formula	space group	system	method	remark	average volume per atom [A^3/atom]	experimental value
Cd3ZnSe4	P21	+0.5% uniaxial strain along [001]	r2SCAN	-	27.3	-
ordered Sc0.75Al0.25N	C2/m	-0.8% biaxial strain in the (001) plane	PBEsol	-	10.4	-
MnFeF5	C2/c	-	PBE+U	-	13.7	-
NiFe	R-3m	+0.8% biaxial strain in the (0001) plane	MACE-MPA-0 (machine-learned potential)	-	11.6	unstrained NiFe (P4/mmm): volume 11.49 Å³/atom (diffraction)
Pt2Ni2SiGe3	Pm	-	PBE	-	15.1	-
Cs2Ge2Br3I3	Pmmm	-	PET-OMat-S (machine-learned potential)	-	39.6	-
Sc2Ti2O7	C2/m	-	MACE-MPA-0 (machine-learned potential)	-	13.5	-
cubic BSb	-	-	r2SCAN+D3(BJ)	-	17.7	-
Mg3Li2Au	P-3m1	-1.5% biaxial strain in the (10-10) plane	PBEsol	-	17.5	-
ordered Hf0.75Zr0.25O2	Cmmm	at 5 GPa	PBEsol	-	10.4	-
CdSnP2	P3m1	-	PBEsol	-	25.3	-
ordered Ge0.25Si0.75O2	C2/m	+1% biaxial strain in the (001) plane	PET-OMat-S (machine-learned potential)	-	8.5	-
TaVS5	I4mm	at 4 GPa	PET-MAD-S 1.6 (machine-learned potential)	-	29.1	-
zincblende GaAs	F-43m	+1% biaxial strain in the (110) plane	GFN1-xTB (tight binding)	-	24.4	unstrained GaAs (F-43m): volume 22.59 Å³/atom (diffraction)
TiSn2S5Se	P3m1	+2.25% uniaxial strain along [0001]	PBE+D3(BJ)	-	21.9	-
NbWMo2S8	Pmm2	-2% biaxial strain in the (010) plane	GFN1-xTB (tight binding)	doubtful: it relaxed to a cell whose proportions differ from the given one's by over 8%	16.6	-
TaNbMoP3	Amm2	-	PET-MAD-S 1.6 (machine-learned potential)	-	15.3	-
Al3Ti2	R-3m	-	PBE	-	16.9	-
antifluorite K2Se	Fm-3m	+1.5% biaxial strain in the (001) plane	SevenNet-0 (machine-learned potential)	-	39.6	unstrained K2Se (Fm-3m): volume 37.69 Å³/atom (diffraction)
Sn2SSe2Te	P3m1	at 2 GPa	PBE+D3(BJ)	-	24.6	-
GeCO4	C2	-	LDA	-	12.8	-
TiGaSb	Fdd2	-	MACE-MPA-0 (machine-learned potential)	-	18.1	-
ordered Sn0.2Si0.8C	R3m	-1.2% biaxial strain in the (10-10) plane	GFN1-xTB (tight binding)	-	11.4	-
SrPbTi2O6	P4/mmm	-3% biaxial strain in the (001) plane	PBEsol	-	11.5	-